Calculated properties

rock-salt GdN, +1% equibiaxial strain in (110) by DFT-HSE06 -> net moment 3.50 μB/atom; vs experiment: unstrained GdN (Fm-3m): saturation moment per atom 3.5 μB
Ba2 In1 Sb1 Se5 (space group #36) by DFT-PBEsol -> longest distance from In to its first shell of neighbours 2.668 Å
Ge1 Si1 (space group #119) by DFT-PBE -> energy of formation 0.32 eV/atom
Al5 Co1 Cu1 (space group #8), +2.4% [010] uniaxial strain by DFT-r2SCAN -> volume 14.3 Å³/atom
Mo3 S8 W1 (space group #25), -1% equibiaxial strain in (010) by r²SCAN+D3(BJ) -> longest distance from W to its first shell of neighbours 2.397 Å, strain normal to the (010) plane 0.393 %
Ag1 Al4 Cu2 Ni1 (space group #47) by DFT-PBE -> volume 13.9 Å³/atom
hcp Al (space group #194) by DFT (LDA) -> lowest optical phonon at the zone centre (negative if imaginary) 143.7 cm⁻¹
Hg1 Pb1 S1 Se1 (space group #156) by PET-OMat-S (machine-learned potential) -> energy of formation -0.27 eV/atom
O1 Te2 Y2 (space group #187), -2% [0001] uniaxial strain by DFT-r2SCAN -> energy relative to the unstrained cell 6.358 meV/atom, uniaxial stress, positive in tension -3.685 GPa
Ag1 C1 Li1 Se3 (space group #9), pressurized to 6 GPa by HSE06+D3(BJ) -> computed band gap 1.40 eV
Ge3 N8 Si3 (space group #44), (001) biaxial strain, ε_∥ = +3%, ε_⊥ = 0 by DFT (LDA) -> mean electron mass 0.38 m_e
CsCl-type AlPd, -1.6% [110] uniaxial strain by DFT-PBEsol -> density of states within about 0.2 eV of the Fermi level 0.315 states/eV per atom, energy relative to the unstrained cell 1.267 meV/atom, uniaxial stress, positive in tension -2.127 GPa
Mo1 Ti3 (space group #225) by DFT-r2SCAN (remark: doubtful) -> lowest optical phonon at the zone centre (negative if imaginary) 140.8 cm⁻¹
Al1 O4 Ta1 (space group #109) by r²SCAN+rVV10 (remark: doubtful: it includes the strain energy of another functional's geometry) -> energy relative to the C2/m structure 16.10 meV/atom
BaSnZr2O6 (space group P4/mmm) by DFT-PBEsol -> volume 14.4 Å³/atom
TlGaSeTe (space group R3m) by DFT-r2SCAN -> computed smallest direct gap 0.302 eV
Fe1 Ga1 (space group #221) by DFT-PBEsol -> density of states within about 0.2 eV of the Fermi level 1.158 states/eV per atom, mean Fermi velocity 2.802 10⁵ m/s, spin polarisation near the Fermi level -72.93 %, shear modulus (Hill average) 91.30 GPa, Young's modulus (Hill average) 237.8 GPa, elastic constant C11 266.6 GPa
Sc5Mn4Si6 (space group Immm) by DFT-PBE -> computed gap between filled and empty bands at the mesh's k-points, which can be wider than the band gap (0 if under 0.1 eV) 0.00 eV
Au1 Cu1 Ni1 Sn1 (space group #216) by PET-OMat-S (machine-learned potential) -> volume 15.8 Å³/atom
CrO3 (space group Ama2), -3.6% biaxial strain in the (001) plane by DFT-PBE (remark: doubtful: the k-points may have missed a band edge, or a crossing of bands) -> mean electron mass 5.31 m_e
F6 Ni1 Pb2 (space group #64) by PBE+U -> lattice constant a 17.13 Å, lattice constant b 5.847 Å, lattice constant c 5.837 Å
In2GaAlP2As2 (space group Pm), +1.2% biaxial strain in the (010) plane by SevenNet-0 (machine-learned potential) -> energy relative to the unstrained cell 2.357 meV/atom, mean in-plane stress, positive in tension 1.266 GPa
tetragonal AgGaS2 by vdW-DF2 -> volume 24.5 Å³/atom; vs experiment: volume 21.15 Å³/atom (diffraction)
Al5 In1 N6 (space group #8), -1.5% [100] uniaxial strain by DFT-PBEsol (remark: doubtful) -> hole mass (harmonic mean over directions) 0.923 m_e